orthorhombic LaScPt2 (space group #38) by PBEsol => density of states within about 0.2 eV of the Fermi energy 0.675 states/eV per atom, Fermi velocity averaged over the Fermi surface 3.945 10⁵ m/s, Hill shear modulus 31.88 GPa, aggregate Young's modulus Y (VRH) 87.07 GPa, Poisson's ratio (Hill) 0.365, polycrystalline longitudinal sound velocity 3.666 km/s
tetragonal CsMnAs (space group #129) by LDA (remark: not the ground state) => density of states within about 0.2 eV of the Fermi energy 0.890 states/eV per atom, spin polarisation in the vicinity of the Fermi level -40.99 %, largest local magnetic moment (spin contribution) 1.927 Bohr magnetons; vs lab value: ordered moment = 4.07 μB (powder, for Mn, 10 K, neutron diffraction)
cubic VNi5 (space group #216), fixed ZrNi5 cell by HSE06 => density of states within about 0.2 eV of the Fermi energy 0.569 states/eV per atom
cubic Ba2ZrTaO6 (space group #225) by r2SCAN => density of states within about 0.2 eV of the Fermi energy 0.198 states/eV per atom, Hill shear modulus 94.14 GPa, aggregate Young's modulus Y (VRH) 240.1 GPa, stiffness matrix element C11 341.8 GPa, stiffness matrix element C12 95.85 GPa, stiffness matrix element C44 78.65 GPa
tetragonal La2IrAg (space group #123) by LDA+SOC => density of states within about 0.2 eV of the Fermi energy 0.790 states/eV per atom, Fermi velocity averaged over the Fermi surface 5.162 10⁵ m/s
Y2Zn2Te (space group P-6m2) by PBEsol => density of states within about 0.2 eV of the Fermi energy 0.614 states/eV per atom, Hill shear modulus 37.15 GPa, aggregate Young's modulus Y (VRH) 94.72 GPa, stiffness matrix element C11 119.5 GPa, stiffness matrix element C12 48.82 GPa, stiffness matrix element C13 53.06 GPa
TiIn (space group Pmma) by PBEsol (remark: doubtful: the average over energy may be far from the value at the Fermi level itself, and can even change the other way) => density of states within about 0.2 eV of the Fermi energy 1.084 states/eV per atom
trigonal Y3C2 (space group #164) by LDA => density of states within about 0.2 eV of the Fermi energy 0.437 states/eV per atom
trigonal Ni3Ga2Zn (space group #164) by PBEsol => density of states within about 0.2 eV of the Fermi energy 0.498 states/eV per atom, Hill shear modulus 44.06 GPa, aggregate Young's modulus Y (VRH) 121.9 GPa, stiffness matrix element C11 287.6 GPa, stiffness matrix element C12 141.6 GPa, stiffness matrix element C13 99.96 GPa
trigonal Ti2TaAl3 (space group #164) by TPSS => density of states within about 0.2 eV of the Fermi energy 0.644 states/eV per atom
cubic TiNbMoPt (space group #216) by BEEF-vdW => density of states within about 0.2 eV of the Fermi energy 1.042 states/eV per atom, Fermi velocity averaged over the Fermi surface 3.086 10⁵ m/s
hexagonal HfZrSnN (space group #187) by BLYP => density of states within about 0.2 eV of the Fermi energy 0.418 states/eV per atom
W2Cu3Zn (space group P4/mmm), on the lattice of W2Ir3Zn by HSE06 => density of states within about 0.2 eV of the Fermi energy 0.341 states/eV per atom
tetragonal FeCoNi (space group #107) by mBEEF => density of states within about 0.2 eV of the Fermi energy 0.820 states/eV per atom, Fermi velocity averaged over the Fermi surface 3.512 10⁵ m/s, spin polarisation in the vicinity of the Fermi level -63.65 %, largest local magnetic moment (spin contribution) 2.832 Bohr magnetons
tetragonal HfCuSi2 (space group #129) by WC => density of states within about 0.2 eV of the Fermi energy 0.393 states/eV per atom
hexagonal Be5Ti (space group #191), fixed Be5Zr cell by WC+SOC => density of states within about 0.2 eV of the Fermi energy 0.355 states/eV per atom
CuGeAsS (space group R3m) by rVV10 => density of states within about 0.2 eV of the Fermi energy 0.080 states/eV per atom
beta-MoGe2 (space group I4/mmm), -2.4% uniaxial strain along [100] by rSCAN => density of states within about 0.2 eV of the Fermi energy 0.195 states/eV per atom, Fermi velocity averaged over the Fermi surface 4.086 10⁵ m/s, energy relative to the unstrained structure 8.423 meV/atom, axial stress under uniaxial loading (tensile positive) -7.337 GPa
tetragonal BaPtSn3 (space group #107) by r2SCAN => density of states within about 0.2 eV of the Fermi energy 0.328 states/eV per atom, intraband plasma frequency ωp (isotropic average) 4.260 eV, intraband plasma energy for polarisation parallel to the basal plane 4.501 eV, free-carrier plasma energy in the c direction 3.733 eV, directionally averaged resistivity–mean free path product 21.66 10⁻¹⁶ Ω m², resistivity–mean free path product in the basal plane 19.91 10⁻¹⁶ Ω m²
cubic ZrIr7 (space group #225) by LDA => density of states within about 0.2 eV of the Fermi energy 0.746 states/eV per atom
NbAuAg (space group Cmme) by PBEsol => density of states within about 0.2 eV of the Fermi energy 0.377 states/eV per atom, Hill shear modulus 24.53 GPa, aggregate Young's modulus Y (VRH) 70.01 GPa, Poisson's ratio (Hill) 0.427, polycrystalline longitudinal sound velocity 3.851 km/s, S-wave velocity of the polycrystalline material 1.375 km/s
rhombohedral Ba2PdCuAl6 (space group #166) by HISS => density of states within about 0.2 eV of the Fermi energy 0.218 states/eV per atom
tetragonal Co4Al3Sn (space group #123) by PBEsol+SOC => density of states within about 0.2 eV of the Fermi energy 0.549 states/eV per atom
LaNb2Ru3 (space group P4/mmm) by vdW-DF3-opt2 => density of states within about 0.2 eV of the Fermi energy 0.688 states/eV per atom
orthorhombic PtGe2 (space group #58), [001] axis strained by +3.6%, remaining dimensions unchanged by PBEsol => density of states within about 0.2 eV of the Fermi energy 0.405 states/eV per atom, energy relative to the unstrained structure 9.026 meV/atom, axial stress under uniaxial loading (tensile positive) 4.011 GPa
hexagonal MgYAu2 (space group #194) by r²SCAN+SOC => density of states within about 0.2 eV of the Fermi energy 0.604 states/eV per atom
Sc4Sb3Se (space group Pm-3m) by BEEF-vdW => density of states within about 0.2 eV of the Fermi energy 0.336 states/eV per atom, Hill shear modulus 38.70 GPa, aggregate Young's modulus Y (VRH) 96.80 GPa, stiffness matrix element C11 151.0 GPa, stiffness matrix element C12 21.56 GPa, stiffness matrix element C44 27.05 GPa
tetragonal Fr2ZnF5 (space group #123) by PBEsol (remark: doubtful: the average over energy may be far from the value at the Fermi level itself, and can even change the other way) => density of states within about 0.2 eV of the Fermi energy 0.889 states/eV per atom
hexagonal Ag2Cu (space group #194) by r²SCAN-L => density of states within about 0.2 eV of the Fermi energy 0.282 states/eV per atom
hexagonal Mg2ZrZn6 (space group #191) by HSE06 => density of states within about 0.2 eV of the Fermi energy 0.388 states/eV per atom
hexagonal Sc6RuP2 (space group #189) by r2SCAN => density of states within about 0.2 eV of the Fermi energy 1.119 states/eV per atom
tetragonal TiMoRu (space group #129) by r²SCAN+SOC => density of states within about 0.2 eV of the Fermi energy 0.705 states/eV per atom